Calculated properties

Formula  Space group  System  Method  Result  experimental value
ZrSe₂ (zirconium(IV) selenide)  R3̄m  at 3 GPa  r²SCAN+D3(BJ)  calculated energy band gap 0.16 eV  ZrSe2 (P-3m1) at ambient pressure: band gap 1.18 eV
Pb2CdSn2S5  R-3m  -  PET-OMat-S (machine-learned potential)  V/N 24.9 Å³ per atom  -
ordered GaSe₀.₇₅S₀.₂₅  Cm  -  r²SCAN+D3(BJ)  formation energy -0.72 eV atom⁻¹  -
Cu3 W1  Pm3̄m  -  GGA-PBEsol  calculated energy band gap 0.00 eV  -